{"formula": "(001) orthorhombic tritantalum pentanitride surface", "case": "10.2 Å thick layer", "xc": "HSE06@PBE", "ionization potential (IP) [eV]": 5.4, "measured": "Ta3N5 (orthorhombic, Cmcm): ionisation energy 6.2 eV (nanostructure, UPS)"}